Calculated properties

monoclinic KAgAsCl6 [C2] was studied in r2SCAN meta-GGA, where its mean distance d_avg of the 6 nearest atoms from the As site equals 2.543 Å. Within r2SCAN meta-GGA, Hf2MoSiC4 [P3m1] (+2.25% uniaxial strain along [1-100], other dimensions held) is found to have an average DOS within approximately ±0.2 eV of the Fermi level of 0.286 states/eV per atom, an E_strained − E_unstrained of 5.903 meV atom⁻¹ and a uniaxial stress (tension positive) of 5.946 GPa. In the lab, unstrained Cu3AsS4 (Pmn21) shows a volume of 18.46 Å³/atom (diffraction). Within HSE06 hybrid DFT, Cu3AsS4 [I-42m] (+3% uniaxial strain along [100]) is found to have a cell volume per atom of 18.6 Å³ per atom. InAl3N2As2 [P3m1] was studied in r2SCAN meta-GGA (remark: without LO-TO splitting), where its maximum zone-center phonon frequency (no LO-TO splitting) equals 688 1/cm. monoclinic FrAgF5 [C2/m] (ε_biax = -1% in the (010) plane) was studied in r2SCAN meta-GGA, where its cell volume per atom equals 18.3 Å³ per atom. Within DFT-LDA, tetragonal WPt3 [P4/mmm] is found to have a formation energy per atom of -0.26 eV per atom. tetragonal Sr2CuO4 [I4/mmm] (P = 8 GPa) was studied in optB86b-vdW, where its average DOS within approximately ±0.2 eV of the Fermi level equals 0.532 states/eV per atom. rhombohedral Sc2IrNi3 [R-3m] was studied in DFT (PBEsol), where its average DOS within approximately ±0.2 eV of the Fermi level equals 0.949 states/eV per atom, its modulus of rigidity (Hill average) equals 73.53 GPa, its Hill Young's modulus EH equals 194.2 GPa, its elastic tensor component C11 equals 279.7 GPa, its elastic tensor component C12 equals 133.4 GPa and its elastic tensor component C13 equals 121.9 GPa.